Calculated properties

Tl2ZrF6 in P-3m1, at 7.5 GPa; DFT (PBEsol); volume: 15 Å³/atom
AlGa3S6 in P1; B3LYP; theoretical band gap: 3.2 eV
Ta5Nb3 in P4/mmm; vdW-DF-cx (remark: doubtful: it includes the strain energy of another functional's geometry); formation enthalpy: 0.0 eV per atom
Ba2AuO2F in R-3m; HSE06 hybrid DFT; theoretical minimum vertical band gap: 3.533 eV
PdAuNiSn2 in P3m1, -0.5% (10-10) biaxial strain; r2SCAN meta-GGA (remark: without LO-TO splitting); highest-frequency Γ mode without LO–TO splitting: 206 cm-1
Mo3Ru2Cu3 in P-4m2; PET-OMat-S (machine-learned potential); volume: 14 Å³/atom
WB in P21/m; DFT-LDA; volume: 10 Å³/atom; vs expt.: WB (I41/amd): volume 10.27 Å³/atom (diffraction)
MgTi3N in Pm-3m; r2SCAN meta-GGA; ρ(300 K): 38 uOhm cm
TiIrMgAl in F-43m; PBEsol+DMFT; maximum PM-phase persistent d-shell moment: 0.037 μ_B; largest instantaneous d-shell magnetic moment: 1.637 μ_B
ScAsS2 in P1; HSE06 hybrid DFT; theoretical minimum vertical band gap: 2.032 eV
chalcopyrite CuAlS2 in I-42d, (110) plane strained biaxially by +3%, remaining dimensions unchanged; HISS (remark: without LO-TO splitting); highest-frequency Γ mode without LO–TO splitting: 423 cm-1; vs expt.: unstrained CuAlS2 (I-42d): highest zone-centre phonon 446 cm⁻¹ (single crystal, 300 K, Raman scattering)
Cu4Cd2SiGeS8 in Pm; DFT (PBEsol); electron band mass: 0.14 m0
Au2In2S3Se in C2; HSE06 hybrid DFT; volume: 26 Å³/atom
Y2PdCuAl4 in Amm2; HSE06 hybrid DFT; formation enthalpy: -0.7 eV per atom
Ag3ZnIn2 in P4/mmm; rMS-RPBEl; theoretical band gap: 0.0 eV
Ba3Li2Zn in P4/mmm; HSE06 hybrid DFT; volume: 41 Å³/atom
Zr2N2Se in P63/mmc, +0.5% (0001) biaxial strain; DFT (PBEsol) (remark: without LO-TO splitting); highest-frequency Γ mode without LO–TO splitting: 632 cm-1
SrAu2MgGe in Imm2; DFT (PBEsol); lowest q = 0 optical phonon frequency ν_opt (minus sign if imaginary): 53.28 cm-1; dimensionless electron–phonon coupling λel-ph: 0.481; mean free path of electrons at 300 K: 6.495 nm
Hf2CSe in R-3m; HSE06 hybrid DFT; theoretical band gap: 0.0 eV
MoIr in P4/mmm; LDA (VWN); mean density of states in a window of roughly ±0.2 eV centred on EF: 0.526 states/eV per atom; average Fermi velocity: 7.330 10⁵ m/s
In2Ga2S3Te in P3m1; LAK (remark: doubtful: it includes the strain energy of another functional's geometry); formation enthalpy: -0.7 eV per atom
Hf2WAu in P4/mmm; r2SCAN meta-GGA; volume: 19 Å³/atom
Hf2Mo2C3N in Pmmm; DFT (PBEsol) (remark: without LO-TO splitting); highest-frequency Γ mode without LO–TO splitting: 766 cm-1
CuGeNS in P63mc; HSE06 hybrid DFT; theoretical band gap: 0.0 eV
Ca2Zn2GeSn in P-6m2, on the lattice of Sr2Zn2GeSn; PET-OMat-S (machine-learned potential) (remark: without LO-TO splitting); highest-frequency Γ mode without LO–TO splitting: 201 cm-1
K4PdPtS4 in Cm; AM05; volume: 25 Å³/atom
CuCdAs in P63mc; r2SCAN meta-GGA (remark: without LO-TO splitting); highest-frequency Γ mode without LO–TO splitting: 203 cm-1
Ta2Se in P4/nmm; SCAN+rVV10; formation enthalpy: -0.5 eV per atom
Mn5Ge in Cmmm; DFT-LDA; mean density of states in a window of roughly ±0.2 eV centred on EF: 1.113 states/eV per atom; DOS spin polarization near EF: 11.60 %; largest local spin magnetic moment μ_spin: 2.441 μ_B
BaCaIrAgN in Imma; DFT (PBEsol); theoretical band gap: 0.0 eV
Sr2Au in Cmce; r2SCAN meta-GGA (remark: without LO-TO splitting); highest-frequency Γ mode without LO–TO splitting: 108 cm-1
Na2Ga2OSe3 in C2, uniaxially strained by +0.5% along [010]; HSE06 hybrid DFT; theoretical band gap: 2.7 eV